Calculated properties

[DFT-HSE06] rhombohedral K2GeTe3O12 (R-3m, #166): calculated least direct gap = 2.94 eV
[DFT-HSE06] tetragonal InZn2CuS4 (I-4, #82): calculated least direct gap = 2.02 eV, calculated band gap with spin-orbit coupling = 2.02 eV
[DFT-HSE06] monoclinic InHgCuTe3 (Cc, #9): calculated least direct gap = 0.60 eV
[DFT-HSE06] rhombohedral AlSc3O6 (R-3, #148): calculated least direct gap = 6.35 eV, density = 3.91 g/cm³, energy above competing phases = -1 meV/atom
[DFT-HSE06] kesterite ZnAg2GeS4 (I-4, #82): calculated least direct gap = 2.15 eV; vs experiment: ZnAg2GeS4 (tetragonal, I-42m): band gap 2.5 eV
[DFT-HSE06] NaZr2(PO4)3 (R-3c): calculated least direct gap = 6.21 eV
[HSE06+D3] rhombohedral ZnCdTeSe (R3m, #160): calculated least direct gap = 1.72 eV, calculated band gap with spin-orbit coupling = 1.45 eV, density = 5.78 g/cm³, energy above competing phases = 32 meV/atom
[DFT-HSE06] monoclinic Sc2O5S (P2_1/c, #14): calculated least direct gap = 5.92 eV
[optB86b-vdW] monoclinic Ge2SiAs3 (C2/m, #12): calculated least direct gap = 0.62 eV
[HSE06+D3] orthorhombic Li2GeO3 (Cmc2_1, #36): calculated least direct gap = 5.87 eV, calculated band gap with spin-orbit coupling = 5.84 eV, density = 3.66 g/cm³, energy above competing phases = 44 meV/atom; vs experiment: optical gap 6.0 eV, density 3.5 g/cm³ (single crystal, 293 K, ultrasonic velocity)
[DFT-HSE06] orthorhombic Mg2GeO4 (Imma, #74): calculated least direct gap = 4.92 eV; vs experiment: Mg2GeO4 (spinel, Fd-3m): optical gap 5.1 eV (film, spectroscopic ellipsometry)
[DFT-HSE06] tetragonal Zn2CdMgTe4 (I-42m, #121): calculated least direct gap = 2.21 eV
[DFT-HSE06] tetragonal Sn2BeMgP4 (I-4, #82): calculated least direct gap = 1.94 eV, calculated band gap with spin-orbit coupling = 1.84 eV
[DFT-HSE06] monoclinic CdAg2GeTeS3 (Cm, #8): calculated least direct gap = 1.19 eV
[DFT-HSE06] orthorhombic Ca2GeO4 (Pnma, #62): calculated least direct gap = 5.57 eV, calculated band gap with spin-orbit coupling = 5.46 eV, density = 3.54 g/cm³, energy above competing phases = -44 meV/atom; vs experiment: density 3.53 g/cm³ (γ, olivine type)
[DFT-HSE06] tetragonal ZrPbO3 (I4/m, #87): calculated least direct gap = 3.46 eV, calculated band gap with spin-orbit coupling = 3.31 eV, density = 6.56 g/cm³, energy above competing phases = 83 meV/atom; vs experiment: ZrPbO3 (Pbam): density 8.3 g/cm³
[DFT-HSE06] rhombohedral IrF3 (R-3c, #167): calculated least direct gap = 3.44 eV, calculated band gap with spin-orbit coupling = 3.18 eV
[DFT-HSE06] triclinic Pt3TiS4O16 (P1, #1): calculated least direct gap = 2.75 eV
[DFT-HSE06] rhombohedral AgAsS2 (R-3, #148): calculated least direct gap = 2.34 eV; vs experiment: AgAsS2 (phase not stated): smallest direct gap 2.14 eV (293 K, photoconductivity spectral maximum)
[DFT-HSE06] rhombohedral ZnCd4S5 (R3m, #160): calculated least direct gap = 2.20 eV
[DFT-HSE06] low-temperature monoclinic BiBaO3 (P2_1/c, #14): calculated least direct gap = 2.07 eV, density = 7.97 g/cm³, energy above competing phases = -15 meV/atom; vs experiment: BiBaO3 (orthorhombic): density 7.88 g/cm³
[DFT-HSE06] trigonal Al4CdBaO8 (P-31m, #162): calculated least direct gap = 5.38 eV, calculated band gap with spin-orbit coupling = 5.35 eV, density = 4.60 g/cm³, energy above competing phases = 16 meV/atom
[DFT-HSE06] tetragonal Ag2KPS4 (I-42m, #121): calculated least direct gap = 2.62 eV
[DFT-HSE06] hexagonal KGeP (P6_3mc, #186): calculated least direct gap = 1.62 eV, calculated band gap with spin-orbit coupling = 1.35 eV
[DFT-r2SCAN] cubic La2BaO4 (Fd-3m, #227): calculated least direct gap = 3.95 eV
[DFT-HSE06] monoclinic MoCu2O5 (C2/m, #12): calculated least direct gap = 3.26 eV, calculated band gap with spin-orbit coupling = 3.18 eV, density = 4.57 g/cm³, energy above competing phases = 24 meV/atom
[DFT-HSE06] cubic Be3ZnTe4 (P-43m, #215): calculated least direct gap = 2.64 eV, calculated band gap with spin-orbit coupling = 2.33 eV, density = 5.22 g/cm³, energy above competing phases = 23 meV/atom
[DFT-r2SCAN] orthorhombic Bi2SiO5 (Cmcm, #63): calculated least direct gap = 3.34 eV
[r2SCANh] triclinic NbTiSbO6 (P-1, #2): calculated least direct gap = 3.30 eV, calculated band gap with spin-orbit coupling = 3.29 eV, density = 5.42 g/cm³, energy above competing phases = 7 meV/atom
[DFT-HSE06] O3-ScNaO2 (R-3m, #166): calculated least direct gap = 6.58 eV, density = 3.55 g/cm³, energy above competing phases = -186 meV/atom
[DFT-HSE06] triclinic GaSiO3 (P1, #1): calculated least direct gap = 4.49 eV
[DFT-HSE06] orthorhombic Nb3NaO8 (Pmmn, #59): calculated least direct gap = 4.39 eV, density = 4.17 g/cm³, energy above competing phases = -4 meV/atom